We ran PET-OMAD-S (machine-learned potential) on K4InBr4Cl (space group I4/m) and found that its volume is 34 Å³ per atom.
When SrPtO3 (space group Cmcm) is calculated with PBEsol, the volume is 12 Å³ per atom.
We ran PET-MAD-S 1.6 (machine-learned potential) on ZrTa5Ru8Ga2 (space group P2/m) and found that its volume is 16 Å³ per atom.
We ran PBEsol on MnZnGa4O8 (space group F-43m) and found that its volume is 11 Å³ per atom.
We ran PBEsol on potassium fluorohafnate (space group P-62m) and found that its volume is 14 Å³ per atom.
We ran MACE-MPA-0 (machine-learned potential) on IrRh2NiAl4 (space group Amm2) and found that its volume is 13 Å³ per atom.
When calcium orthostannate (space group I4/mmm) is calculated with r2SCAN, the volume is 14 Å³ per atom. In the lab, Ca2SnO4 (Pbam) shows a volume of 13.02 Å³/atom (diffraction).
When PdCo3SiGe3 (space group Cm) is calculated with SevenNet-l3i5 (machine-learned potential), the volume is 14 Å³ per atom.